Calculated properties

Cr2GaC (chromium gallium carbide) (P63/mmc, No. 194)
functional: r2SCAN meta-GGA
volume: 12 Å³/atom

rock-salt BaTe (Fm-3m)
functional: B3LYP
lattice constant a: 7.158 Å
expt.: a = 6.99 Å (rock-salt, 298 K)

TiN (titanium(III) nitride)
functional: HSE06 hybrid DFT
TO phonon at Γ: 550 cm⁻¹

brucite MDH
functional: r2SCAN+D3
isotropic shear modulus: 46.2 GPa
isotropic Young's modulus: 111 GPa
isotropic Poisson's ratio: 0.200
elastic constant C11: 178 GPa
elastic constant C12: 50.1 GPa
elastic constant C13: 16.8 GPa
expt.: shear modulus = 33.4 GPa (Brillouin elastic constants), C11 = 156.7 GPa (brucite, trigonal, single crystal, 300 K, Brillouin scattering), C12 = 44.4 GPa (brucite (CdI2-type, trigonal), single crystal, 300 K, Brillouin spectroscopy), C13 = 12 GPa (brucite, trigonal, single crystal, 300 K, Brillouin scattering)

CsTbCdSe3 (Cmcm, No. 63)
functional: revTPSS
lattice constant a: 4.268 Å
lattice constant b: 16.191 Å
lattice constant c: 11.073 Å
expt.: a = 4.261, b = 15.832, c = 11.11 Å (153 K, diffraction, on the paper's own axes)

B2 TiCo
functional: revPBE
net magnetic moment: 0.4 μB/atom

CaCu5-type lanthanum pentanickel
functional: HSE06 hybrid DFT
volume: 15 Å³/atom
expt.: volume = 14.42 Å³/atom (diffraction)

Ba3Ho2P4S16 (Pbcn), on the r2SCAN structure
functional: r2SCANh
remark: 4f levels left out
theoretical band gap: 3.4 eV

Ba2B6O9(OH)4 (P21, No. 4)
functional: DFT-LDA
volume: 9 Å³/atom
expt.: volume = 9.86 Å³/atom (296 K, diffraction)

gray arsenic (R-3m, No. 166)
functional: MS2
volume: 21 Å³/atom
expt.: volume = 21.30 Å³/atom (4 K, diffraction)

chromium aluminium carbide MAX phase
functional: LAK
volume: 12 Å³/atom

ilmenite iron titanium trioxide (R-3, No. 148)
functional: PBE0
theoretical band gap: 3.1 eV